Computed values

monoclinic titanium tantalum niobium nitride TiTa<sub>2</sub>NbN<sub>4</sub> (space group #10); DFT-PBEsol; volume: 10.2 Å³/atom
hexagonal Ta<sub>6</sub>AsP<sub>5</sub> (space group #189), uniaxial strain ∥ [0001]: +3%, transverse dimensions constant; DFT-PBEsol; density of states within about 0.4 eV of the Fermi level: 0.322 states/eV per atom; energy relative to the unstrained cell: 17.16 meV/atom; uniaxial stress, positive in tension: 11.72 GPa
hexagonal lanthanum gallium germanide LaGaGe (space group #187); WC; mean Fermi velocity: 4.358 10⁵ m/s
monoclinic HfO2 (space group P21/c); DFT (LDA); lattice constant a: 5.037 Å; lattice constant b: 5.128 Å; lattice constant c: 5.198 Å; density: 10.56 g/cm³; mean distance to the nearest neighbour: 2.054 Å; β of the conventional cell: 99.59 °; vs expt.: a = 5.116, b = 5.172, c = 5.295 Å (on the paper's own axes), density 10050 kg/m³ (monoclinic)
hexagonal CsMgI<sub>3</sub> (cesium magnesium iodide) (space group #194); DFT (LDA); calculated smallest direct gap: 3.065 eV; vs expt.: band gap 4.8 eV (CsNiCl3 type, approximate value)
TiNbO4 (space group I-4m2); DFT-PBEsol; volume: 12.1 Å³/atom
Li2CaSiO4 (space group P3121), +2.4% uniaxial strain along [0001], other dimensions held; DFT-PBEsol; mean distance to the nearest neighbour: 1.809 Å; shortest distance from Li to its first shell of neighbours: 1.901 Å; longest distance from Li to its first shell of neighbours: 1.971 Å
monoclinic Nb<sub>5</sub>TaC<sub>2</sub>N<sub>4</sub> (space group #12); DFT (r2SCAN); density of states within about 0.4 eV of the Fermi level: 0.339 states/eV per atom
tetragonal magnesium zinc oxide MgZnO<sub>2</sub> (space group #123), [110] axis strained uniaxially by -0.8%; vdW-DF-cx; calculated band gap: 1.64 eV; vs expt.: MgZnO2 (alloy, P63mc): band gap 4.5 eV (film)
rhombohedral potassium zinc bismuth arsenide K<sub>4</sub>ZnBiAs (space group #160), ε<sub>biax</sub> = +0.5% in the (10-10) plane; PET-OMAD-S (machine-learned potential); lowest optical phonon at the zone centre (negative if imaginary): 22.23 cm⁻¹
GaTe, sheet, +2% biaxial strain in its plane; DFT-PBEsol; electron affinity: 3.89 eV
cubic BZO, at a pressure of 1.5 GPa; PET-OMat-S (machine-learned potential); volume: 15.0 Å³/atom; vs expt.: BaZrO3 (Pm-3m) at ambient pressure: volume 14.73 Å³/atom (diffraction)
orthorhombic W<sub>2</sub>SSe<sub>3</sub> (space group #31); PBE+D3(BJ); lowest optical phonon at the zone centre (negative if imaginary): 26.53 cm⁻¹; mean electronic relative permittivity: 12.75; long-wavelength refractive index (mean over directions): 3.570
orthorhombic SnHfGe<sub>2</sub>O<sub>8</sub> (space group #35), ε<sub>biax</sub> = +1.2% in the (010) plane; DFT-PBEsol; hole mass (harmonic mean over directions): 1.651 m_e; energy relative to the unstrained cell: 5.182 meV/atom; mean in-plane stress, positive in tension: 6.656 GPa
CsAgO (space group I4/mmm), started as I4/m; SevenNet-l3i5 (machine-learned potential); energy relative to the I4/mmm structure: 0.00 meV/atom
trigonal silver copper chloride AgCuCl<sub>2</sub> (space group #156), ε<sub>biax</sub> = -2.4% in the (0001) plane; PBE0; calculated smallest direct gap: 2.706 eV
tetragonal NbN (niobium mononitride) (space group #109), -2.25% equibiaxial strain in (001), other strain components zero; PBE0@PBE; calculated band gap: 1.43 eV; vs expt.: unstrained NbN (phase not stated): band gap 0 eV (a metal, no gap)
hexagonal SiGe (space group #186), ε<sub>biax</sub> = -1.5% in the (11-20) plane; Tersoff (force field); volume: 20.8 Å³/atom
SnVGe2 (space group P-4m2), on the lattice of SnSiGe2; hybrid DFT (HSE06); net moment: 0.25 μB/atom
trigonal HfSSe (space group #156), ε<sub>biax</sub> = -3.6% in the (0001) plane; PBE+D3(BJ); energy relative to the unstrained cell: 32.55 meV/atom; mean in-plane stress, positive in tension: -6.213 GPa
monoclinic zirconium tungsten tantalum silicide Zr<sub>2</sub>WTaSi<sub>4</sub> (space group #6); SevenNet-0 (machine-learned potential); volume: 16.2 Å³/atom
monoclinic platinum palladium nickel silicide PtPd<sub>4</sub>NiSi<sub>3</sub> (space group #6); SevenNet-0 (machine-learned potential) (remark: doubtful: it relaxed to a cell whose proportions differ from the given one's by over 8%); energy of formation: -0.61 eV/atom
trigonal Ga<sub>2</sub>NSb (space group #156), fixed Ga<sub>2</sub>NAs cell; DFT (LDA); density of states within about 0.4 eV of the Fermi level: 0.245 states/eV per atom
Pb2FeNbO6 (space group Pmm2), spins alternating (001) planes; PBEsol+U (remark: doubtful: it includes the strain energy of another functional's geometry); energy relative to the ferromagnetic start: -202.7 meV per Fe atom